Computed values

Task: estimate the DFT-PBEsol result for Ru2CaGe2 (I4/mmm).
Answer: single-crystal elastic constant C33 163.3 GPa, single-crystal elastic constant C44 49.65 GPa, ν_VRH 0.306, longitudinal wave velocity of the polycrystalline aggregate 5.067 km/s, vt (polycrystal) 2.679 km/s and Debye temperature ΘD from the average sound velocity 341.9 K

Task: estimate the DFT-PBEsol result for molybdenum diboride (P63/mmc).
Answer: single-crystal elastic constant C33 888.9 GPa, single-crystal elastic constant C44 259.5 GPa, ν_VRH 0.195, longitudinal wave velocity of the polycrystalline aggregate 9.342 km/s, vt (polycrystal) 5.751 km/s and Debye temperature ΘD from the average sound velocity 895.4 K
Experiment gives MoB2 (phase not stated) a Debye temperature of 534 K (calorimetric, low temperature, acoustic modes only convention, low-temperature heat capacity).

Task: estimate the DFT-PBEsol result for PtCs2C2 (P-3m1).
Answer: single-crystal elastic constant C33 293.3 GPa, single-crystal elastic constant C44 4.76 GPa and ν_VRH 0.317

Q: What does DFT-PBEsol give for GeSi3 (P-4m2)?
A: The single-crystal elastic constant C33 is 146.6 GPa, the single-crystal elastic constant C44 is 71.36 GPa, the ν_VRH is 0.224, the empirically predicted hardness HV is 8.941 GPa, the longitudinal wave velocity of the polycrystalline aggregate is 7.260 km/s and the vt (polycrystal) is 4.329 km/s.

Task: estimate the DFT (r2SCAN) result for Ta2HfC3 (P-3m1).
Answer: single-crystal elastic constant C33 573.6 GPa, single-crystal elastic constant C44 250.9 GPa, ν_VRH 0.203, longitudinal wave velocity of the polycrystalline aggregate 6.643 km/s, vt (polycrystal) 4.056 km/s and Debye temperature ΘD from the average sound velocity 590.6 K

Task: estimate the DFT-PBEsol result for Ge2SiC (P-4m2) (uniaxial [001] strain of -2%).
Answer: single-crystal elastic constant C33 202.7 GPa, single-crystal elastic constant C44 96.29 GPa, energy difference ΔE with respect to the unstrained lattice 3.320 meV/atom, uniaxial tensile stress (negative in compression) -3.244 GPa, ν_VRH 0.233 and longitudinal wave velocity of the polycrystalline aggregate 6.726 km/s

Task: estimate the DFT-PBEsol result for Zn2SeTe (R3m).
Answer: single-crystal elastic constant C33 104.5 GPa, single-crystal elastic constant C44 22.38 GPa, ν_VRH 0.302, longitudinal wave velocity of the polycrystalline aggregate 4.039 km/s, vt (polycrystal) 2.150 km/s and Debye temperature ΘD from the average sound velocity 244.1 K

Q: What does DFT (r2SCAN) give for MoVC (I-4m2)?
A: The single-crystal elastic constant C33 is 233.4 GPa, the single-crystal elastic constant C44 is 108.6 GPa, the isotropically averaged Drude plasma energy is 3.773 eV, the intraband plasma frequency ωp (E ∥ ab) is 4.382 eV, the bulk resistivity × MFP, directional mean is 11.33 10⁻¹⁶ Ω m² and the basal-plane ρλ is 8.483 10⁻¹⁶ Ω m².

Q: What does DFT-PBEsol give for Al5PtW2 (P4/mmm)?
A: The single-crystal elastic constant C33 is 266.3 GPa, the single-crystal elastic constant C44 is 82.49 GPa, the ν_VRH is 0.317, the longitudinal wave velocity of the polycrystalline aggregate is 5.280 km/s, the vt (polycrystal) is 2.733 km/s and the Debye temperature ΘD from the average sound velocity is 369.5 K.

Task: estimate the DFT-PBEsol result for Ti2ZrNbN4 (P4/mmm).
Answer: single-crystal elastic constant C33 606.4 GPa, single-crystal elastic constant C44 131.8 GPa, ν_VRH 0.250, longitudinal wave velocity of the polycrystalline aggregate 8.832 km/s, vt (polycrystal) 5.099 km/s and Debye temperature ΘD from the average sound velocity 773.9 K

Q: What does DFT-PBEsol give for ZrSiO (P4/nmm)?
A: The single-crystal elastic constant C33 is 431.5 GPa, the single-crystal elastic constant C44 is 103.0 GPa, the ν_VRH is 0.233, the longitudinal wave velocity of the polycrystalline aggregate is 7.772 km/s, the vt (polycrystal) is 4.584 km/s and the Debye temperature ΘD from the average sound velocity is 642.9 K.

Q: What does DFT-PBEsol give for InSc2N3 (I4/mmm)?
A: The single-crystal elastic constant C33 is 336.9 GPa, the single-crystal elastic constant C44 is 138.0 GPa, the ν_VRH is 0.229, the longitudinal wave velocity of the polycrystalline aggregate is 8.005 km/s, the vt (polycrystal) is 4.748 km/s and the Debye temperature ΘD from the average sound velocity is 690.9 K.

Q: What does DFT-PBEsol give for GaSrGeH (P3m1) (+1% (0001) biaxial strain)?
A: The single-crystal elastic constant C33 is 62.74 GPa, the single-crystal elastic constant C44 is 41.46 GPa, the energy difference ΔE with respect to the unstrained lattice is 1.642 meV/atom, the average in-plane stress (tensile positive) is 1.487 GPa, the ν_VRH is 0.169 and the longitudinal wave velocity of the polycrystalline aggregate is 4.503 km/s.

Q: What does DFT-PBEsol give for NbHfCN (I41md)?
A: The single-crystal elastic constant C33 is 594.7 GPa, the single-crystal elastic constant C44 is 148.8 GPa, the ν_VRH is 0.231, the longitudinal wave velocity of the polycrystalline aggregate is 7.032 km/s, the vt (polycrystal) is 4.160 km/s and the Debye temperature ΘD from the average sound velocity is 611.5 K.

Q: What does DFT-PBEsol give for GaBP2 (P-4m2) (+3% (001) biaxial strain)?
A: The single-crystal elastic constant C33 is 190.6 GPa, the single-crystal elastic constant C44 is 96.01 GPa, the energy difference ΔE with respect to the unstrained lattice is 18.05 meV/atom, the average in-plane stress (tensile positive) is 5.982 GPa, the ν_VRH is 0.188 and the longitudinal wave velocity of the polycrystalline aggregate is 7.457 km/s.

Task: estimate the DFT-PBEsol result for AlIn2PSb2 (I-4m2).
Answer: single-crystal elastic constant C33 77.38 GPa, single-crystal elastic constant C44 33.71 GPa, ν_VRH 0.286, empirically predicted hardness HV 3.986 GPa, longitudinal wave velocity of the polycrystalline aggregate 4.211 km/s and vt (polycrystal) 2.305 km/s

Q: What does DFT-PBEsol give for Zn2STe (R3m) (+2.25% (0001) biaxial strain)?
A: The single-crystal elastic constant C33 is 104.7 GPa, the single-crystal elastic constant C44 is 24.36 GPa, the energy difference ΔE with respect to the unstrained lattice is 7.288 meV/atom, the average in-plane stress (tensile positive) is 2.497 GPa, the ν_VRH is 0.283 and the longitudinal wave velocity of the polycrystalline aggregate is 4.201 km/s.

Q: What does DFT (r2SCAN) give for Co6NbTi (P-6m2)?
A: The single-crystal elastic constant C33 is 476.3 GPa, the single-crystal elastic constant C44 is 113.2 GPa, the ν_VRH is 0.284, the longitudinal wave velocity of the polycrystalline aggregate is 6.779 km/s, the vt (polycrystal) is 3.722 km/s and the Debye temperature ΘD from the average sound velocity is 548.3 K.

Task: estimate the DFT-PBEsol result for LaOs2Si2 (I4/mmm).
Answer: single-crystal elastic constant C33 209.6 GPa, single-crystal elastic constant C44 86.66 GPa, ν_VRH 0.268, longitudinal wave velocity of the polycrystalline aggregate 4.915 km/s, vt (polycrystal) 2.769 km/s and Debye temperature ΘD from the average sound velocity 353.2 K

Task: estimate the DFT-PBEsol result for AlScN2 (P-4m2) (+1% (001) biaxial strain).
Answer: single-crystal elastic constant C33 205.7 GPa, single-crystal elastic constant C44 74.94 GPa, energy difference ΔE with respect to the unstrained lattice 1.239 meV/atom, average in-plane stress (tensile positive) 1.644 GPa, ν_VRH 0.340 and longitudinal wave velocity of the polycrystalline aggregate 8.525 km/s

Task: estimate the DFT-PBEsol result for α-LiAlO2 (R-3m).
Answer: single-crystal elastic constant C33 257.1 GPa, single-crystal elastic constant C44 65.79 GPa, ν_VRH 0.207, longitudinal wave velocity of the polycrystalline aggregate 9.271 km/s, vt (polycrystal) 5.635 km/s and Debye temperature ΘD from the average sound velocity 924.8 K
Measurements on LiAlO2 (phase not stated) find a Debye temperature of 676 K (calorimetric, low-temperature heat capacity).

Q: What does DFT-PBE give for hexagonal titanium diboride?
A: The single-crystal elastic constant C33 is 451.0 GPa, the single-crystal elastic constant C44 is 256.5 GPa, the ν_VRH is 0.123, the longitudinal wave velocity of the polycrystalline aggregate is 11.53 km/s, the vt (polycrystal) is 7.558 km/s and the Debye temperature ΘD from the average sound velocity is 1205 K.
Experimentally, it has a C33 of 458.1 GPa (single crystal, 300 K), a C44 of 262.6 GPa (single crystal, 300 K), a Poisson's ratio of 0.11 (polycrystal), a longitudinal speed of sound of 11.3 km/s (ceramic, ultrasonic velocity), a transverse speed of sound of 7450 m/s, or 7.45 km/s (ceramic, ultrasonic) and a Debye temperature of 1024 K.

Task: estimate the DFT-PBEsol result for Al3CuCo (P3m1).
Answer: single-crystal elastic constant C33 294.2 GPa, single-crystal elastic constant C44 86.80 GPa, ν_VRH 0.226, longitudinal wave velocity of the polycrystalline aggregate 7.191 km/s, vt (polycrystal) 4.277 km/s and Debye temperature ΘD from the average sound velocity 587.3 K

Task: estimate the DFT-PBEsol result for VTaTiC3 (I4mm).
Answer: single-crystal elastic constant C33 665.3 GPa, single-crystal elastic constant C44 186.2 GPa, isotropically averaged Drude plasma energy 5.520 eV, intraband plasma frequency ωp (E ∥ ab) 5.430 eV, c-axis Drude plasma frequency 5.695 eV and bulk resistivity × MFP, directional mean 8.553 10⁻¹⁶ Ω m²

Task: estimate the DFT-PBEsol result for HfZr2TiN4 (P4/mmm).
Answer: single-crystal elastic constant C33 616.4 GPa, single-crystal elastic constant C44 129.3 GPa, ν_VRH 0.245, longitudinal wave velocity of the polycrystalline aggregate 7.636 km/s, vt (polycrystal) 4.439 km/s and Debye temperature ΘD from the average sound velocity 656.0 K

Task: estimate the DFT-PBEsol result for wurtzite ZnS (P63mc) (at 16 GPa).
Answer: single-crystal elastic constant C33 224.5 GPa, single-crystal elastic constant C44 21.64 GPa, ν_VRH 0.411, longitudinal wave velocity of the polycrystalline aggregate 6.094 km/s, vt (polycrystal) 2.367 km/s and Debye temperature ΘD from the average sound velocity 313.3 K
In the lab, ZnS (P63mc) at ambient pressure shows a C33 of 140 GPa (single crystal, ultrasonic), a C44 of 28.6 GPa and a Poisson's ratio of 0.31 (single crystal). In the lab, ZnS (phase not stated) at ambient pressure shows a Debye temperature of 336 K. In the lab, ZnS (sphalerite, F-43m) at ambient pressure shows a longitudinal speed of sound of 5.38 km/s and a transverse speed of sound of 2.56 km/s (mean value for mineral).

Task: estimate the DFT (LDA) result for Mg2BaSb2 (P-3m1) (in the BaMg2Bi2 lattice).
Answer: single-crystal elastic constant C33 62.70 GPa, single-crystal elastic constant C44 27.17 GPa, ν_VRH 0.200, longitudinal wave velocity of the polycrystalline aggregate 3.895 km/s, vt (polycrystal) 2.385 km/s and Debye temperature ΘD from the average sound velocity 246.0 K

Task: estimate the DFT-PBEsol result for VWGe2Si2 (P4/mmm).
Answer: single-crystal elastic constant C33 407.1 GPa, single-crystal elastic constant C44 185.3 GPa, isotropically averaged Drude plasma energy 3.287 eV, intraband plasma frequency ωp (E ∥ ab) 3.780 eV, c-axis Drude plasma frequency 1.958 eV and bulk resistivity × MFP, directional mean 21.33 10⁻¹⁶ Ω m²

Task: estimate the DFT (r2SCAN) result for LaRhGa3 (I4mm).
Answer: single-crystal elastic constant C33 143.9 GPa, single-crystal elastic constant C44 35.51 GPa, isotropically averaged Drude plasma energy 4.956 eV, intraband plasma frequency ωp (E ∥ ab) 5.353 eV, c-axis Drude plasma frequency 4.049 eV and bulk resistivity × MFP, directional mean 11.99 10⁻¹⁶ Ω m²

Q: What does rev-vdW-DF2 give for Ge2STe (R3m) (+0.5% (0001) biaxial strain)?
A: The single-crystal elastic constant C33 is 40.94 GPa, the single-crystal elastic constant C44 is 26.75 GPa and the ν_VRH is 0.264.

Task: estimate the DFT-PBEsol result for hexagonal chromium disilicide.
Answer: single-crystal elastic constant C33 439.1 GPa, single-crystal elastic constant C44 160.2 GPa, ν_VRH 0.187, longitudinal wave velocity of the polycrystalline aggregate 9.167 km/s, vt (polycrystal) 5.689 km/s and Debye temperature ΘD from the average sound velocity 825.1 K
Measurements on CrSi2 (P6422) find a C33 of 385.2 GPa (single crystal), a C44 of 149.1 GPa (single crystal), a Poisson's ratio of 0.18 and a Debye temperature of 793 K (single crystal, from elastic constants, from the single-crystal elastic constants of Nakamura).

Q: What does DFT-PBEsol give for GaInN2 (R-3m)?
A: The single-crystal elastic constant C33 is 413.6 GPa, the single-crystal elastic constant C44 is 108.3 GPa, the ν_VRH is 0.300, the longitudinal wave velocity of the polycrystalline aggregate is 6.328 km/s, the vt (polycrystal) is 3.381 km/s and the Debye temperature ΘD from the average sound velocity is 505.8 K.